formula	symmetry	case	functional	remark	result	measured
ordered Sc0.5Al0.5N	P4/mmm, tetragonal	at 4.5 GPa	HSE	-	unit-cell edge length a 3.025 angstrom; c-axis length 4.286 angstrom; ρ_calc 4.232 g cm⁻³; average nearest-neighbor distance 2.139 angstrom; d_min(Sc–first shell) 2.139 angstrom; maximum first-shell bond length around scandium 2.143 angstrom	-
GaPtZrLi	F-43m, cubic	-	PET-OMat-S (machine-learned potential)	-	atomic volume 16 Å³ per atom	-
AuZnBa4	P4/mmm, tetragonal	-	HSE	-	atomic volume 45 Å³ per atom	-
Sr2AgCuS4	C2/m	-	PET-OMAD-S (machine-learned potential)	without LO-TO splitting	highest Γ-point phonon frequency 339 1/cm	-
NiAu3	I4/mmm	-	revTPSS	-	calculated band-gap energy 0.0 eV	-
Al4NbZr	F-43m, cubic	-0.5% biaxial strain in the (001) plane	GGA-PBEsol	-	calculated band-gap energy 0.0 eV	-
ordered Mg0.75Hg0.25Se	P-43m, cubic	-	PBEsol+D3(BJ)	-	atomic volume 27 Å³ per atom	-
BaLaTe2	R-3m	-	vdW-DF-cx	-	atomic volume 37 Å³ per atom	-
Rb2KTlBr4	P2/m	on the lattice of Rb2KTlI4	MACE-MPA-0 (machine-learned potential)	without LO-TO splitting	highest Γ-point phonon frequency 89 1/cm	-
Hf3TiIr4	Imm2	-	WC	-	electronic density of states near the Fermi level (within about 0.2 eV) 0.692 states/eV per atom	-
AlGaNAs	Pmn21, orthorhombic	-	r²SCAN	-	electronic density of states near the Fermi level (within about 0.2 eV) 0.063 states/eV per atom; Voigt–Reuss–Hill shear modulus 55.17 GPa; Hill-averaged Young's modulus 140.9 GPa; isotropic Poisson ratio (VRH) 0.277; calculated Vickers hardness (empirical relation) 8.330 GPa; speed of sound (longitudinal, polycrystalline) 6.125 km/s	-
Zn2STe	R3m	-	M06-SX	-	calculated Eg^dir 1.313 eV	-
SnAgAu2	P4/mmm, tetragonal	-	GGA-PBEsol	-	directionally averaged resistivity–mean free path product 11.73 10⁻¹⁶ Ω m²; resistivity–mean free path product in the basal plane 11.96 10⁻¹⁶ Ω m²; ρ0 × λ (∥ c) 11.30 10⁻¹⁶ Ω m²; isotropic Poisson ratio (VRH) 0.404	-
indium sesquioxide	C2/m, monoclinic	+3% uniaxial strain along [100]	HSE	-	atomic volume 12 Å³ per atom	unstrained In2O3 (R-3c): volume 12.61 Å³/atom (diffraction)
ordered MgZn0.25Cd0.75Ga	P-43m, cubic	-	HSE	-	electronic density of states near the Fermi level (within about 0.4 eV) 0.316 states/eV per atom	-
ordered Zr0.5Hf0.5Se2	C2/m, monoclinic	-	HSE	-	calculated band-gap energy 1.0 eV	-